First-principles data

HfZrO4 [P-4m2], F substituting for O (next to 2 Zr), 12.5% F by PBEsol -> largest atomic spin magnetic moment 0.260 μ_B
LaY3O6 [P3m1, No. 156], Zr-on-Y substitution (site 1 of 3), site fraction 1/12 by r²SCAN+D3(BJ)-ATM -> largest atomic spin magnetic moment 0.154 μ_B
MoSn2 [P6222, No. 180], neutral Sn vacancy defect, 27 atoms/cell by AM05 -> largest atomic spin magnetic moment 0.014 μ_B
Cr2Si2Te5S, atomically thin sheet by HSE06 -> largest atomic spin magnetic moment 3.410 μ_B
CdI2-type manganous iodide, atomically thin sheet, 2-layer stack by HSEsol (remark: not the ground state) -> largest atomic spin magnetic moment 4.517 μ_B
CdZnS2 [P3m1, No. 156], Sb-on-Cd substitution, x_Sb = 25% by mBJ -> largest atomic spin magnetic moment 0.277 μ_B
wurtzite lithium bromide, neutral Li vacancy defect, 36 atoms/cell by r2SCAN -> largest atomic spin magnetic moment 0.146 μ_B
copper(II) diselenite (CuSe2O5) [P-1, No. 2] by rev-vdW-DF2 -> largest atomic spin magnetic moment 0.499 μ_B [observed: CuSe2O5 (C2/c): ordered moment = 0.52 μB (for Cu, at 6 K, by neutron diffraction, on a single crystal)]
Ni3PtPd2Au2 [Fmm2, No. 42] by PBE -> largest atomic spin magnetic moment 0.723 μ_B
CoAl2O4 [Fd-3m] by PBE -> largest atomic spin magnetic moment 2.524 μ_B [observed: ordered moment = 1.9 μB (spinel, for Co, 3 K, neutron powder diffraction)]
chromous bromide (CrBr2) [C2/m, No. 12], atomically thin sheet, 4-layer stack by HSE06 (remark: not the ground state) -> largest atomic spin magnetic moment 3.798 μ_B
NbVO4 [I41md, No. 109] by PBE+U -> largest atomic spin magnetic moment 1.790 μ_B
copper(II) aluminate (CuAl2O4) [I41/amd, No. 141] by PBE -> largest atomic spin magnetic moment 0.618 μ_B
protactinium(IV) bromide (PaBr4) [I41/amd, No. 141], (101) facet, film 5.9 angstroms in thickness by HSEsol -> largest atomic spin magnetic moment 0.914 μ_B
LaOH [P4/nmm, No. 129], N-on-O substitution, site fraction 1/8 by PBE -> largest atomic spin magnetic moment 0.579 μ_B
cerium hexaboride (CeB6) [Pm-3m, No. 221], (111) facet, film 7.1 angstroms in thickness by r2SCAN -> largest atomic spin magnetic moment 0.893 μ_B
FeSiO3 [C2/c] by PBE0 -> largest atomic spin magnetic moment 3.463 μ_B
tripotassium hexafluorocobaltate (K3CoF6) [Fm-3m, No. 225] by PBEsol -> largest atomic spin magnetic moment 3.101 μ_B
H4CoO2Cl2 [C2/m, No. 12] by PBEsol -> largest atomic spin magnetic moment 2.518 μ_B [observed: ordered moment = 3.3 μB (for Co)]
3C-carborundum [F-43m, No. 216], In-on-Si substitution, site fraction 1/27 by r2SCAN -> largest atomic spin magnetic moment 0.088 μ_B
HfVN2 [P-6m2], (11-20) surface, 8.9 Å film by PBEsol (remark: doubtful) -> largest atomic spin magnetic moment 1.048 μ_B
indium gallium zinc oxide (InGaZnO4) [R3m, No. 160], Hg-on-Ga substitution, site fraction 1/4 by PBEsol -> largest atomic spin magnetic moment 0.186 μ_B
TiCrSe2 (10-10) [P-3m1, No. 164], film 6.4 angstroms in thickness by PBE -> largest atomic spin magnetic moment 3.373 μ_B
L12 Ni3Fe (111), film 4.0 angstroms in thickness by PBEsol -> largest atomic spin magnetic moment 2.844 μ_B
Fe3Pt, (111)-oriented film, thickness ≈ 9 Å, Cu substituted for the outermost Fe by PBEsol -> largest atomic spin magnetic moment 2.895 μ_B
Cr4O4Br3Cl, atomically thin sheet by r2SCAN -> largest atomic spin magnetic moment 2.452 μ_B, mixing energy relative to isostructural CrOBr and CrOCl sheets -0.577 meV atom⁻¹
Mg2SnS3 [P-3m1, No. 164], Br-on-S substitution (next to 3 Mg and 3 Sn), site fraction 1/27 by r2SCAN -> largest atomic spin magnetic moment 0.071 μ_B
Mn2CoO3 (001) [Immm, No. 71], film 4.5 angstroms in thickness by PBEsol -> largest atomic spin magnetic moment 3.835 μ_B
ScInAl2O6 [R3, No. 146], W-on-Sc substitution, site fraction 1/4 by PBE (remark: doubtful) -> largest atomic spin magnetic moment 2.109 μ_B
Li3CrO4 [Pmn21] by PBEsol -> largest atomic spin magnetic moment 0.902 μ_B
Ca2FeO3Cl [P4/nmm, No. 129] by r²SCAN+rVV10 -> largest atomic spin magnetic moment 3.902 μ_B [observed: ordered moment = 3.89 μB (for Fe, at 4 K, by neutron diffraction, on a powder)]
Li2TaNbO6 [R3], Mo substituting for Nb, 1 in 4 by PBEsol (remark: doubtful) -> largest atomic spin magnetic moment 0.411 μ_B